1. indium sulfide in I41md, tetragonal, Br(S) defect (2-fold site), 1 out of 18: HSE06 calculated largest gap near EF 1.997 eV, calculated E_gap (HOMO-LUMO) 0.000 eV; vs lab value: undoped In2S3 (beta, tetragonal, I41/amd): band gap = 2.0 eV (single crystal, optical absorption)
2. potassium hexachlorocadmate in R-3c, rhombohedral: DD-RSH-CAM calculated largest gap near EF 7.838 eV, calculated E_gap (HOMO-LUMO) 7.838 eV
3. In3Ga2AlN6 in P2, monoclinic, C(N) defect (next to 2 Ga and 2 In), 1 out of 12: M06-2X (remark: doubtful) calculated largest gap near EF 1.551 eV, net spin magnetisation per cell 1 μB, maximum local spin moment 0.349 μB
4. Ba2WO5 in Pnma, orthorhombic, Ti(W) defect, 1 out of 4: HSE06 (remark: doubtful) calculated largest gap near EF 2.115 eV; vs lab value: undoped Ba2WO5 (Pnma): band gap = 3.9 eV (powder, UV-vis diffuse reflectance)
5. hafnium silicate in I41/amd, tetragonal, Ag(Si) defect, 1 out of 6: r²SCAN calculated largest gap near EF 3.735 eV, calculated E_gap (HOMO-LUMO) 0.751 eV; vs lab value: undoped HfSiO4 (amorphous): band gap = 6.0 eV
6. tetragonal barium titanate: evGW0@r2SCAN calculated largest gap near EF 3.854 eV, calculated E_gap (HOMO-LUMO) 3.854 eV; vs lab value: band gap = 3.2 eV (tetragonal)
7. MgPdF6 in R-3, rhombohedral, Ca(Mg) defect, 1 out of 4: r²SCAN calculated largest gap near EF 2.355 eV, calculated E_gap (HOMO-LUMO) 2.355 eV
8. baddeleyite-type TaNO, P(N) defect, 12.5% P doping: r2SCAN+rVV10 calculated largest gap near EF 1.558 eV, calculated E_gap (HOMO-LUMO) 1.558 eV; vs lab value: undoped TaNO (P21/c): optical gap = 2.4 eV (at an unstated temperature, by diffuse reflectance)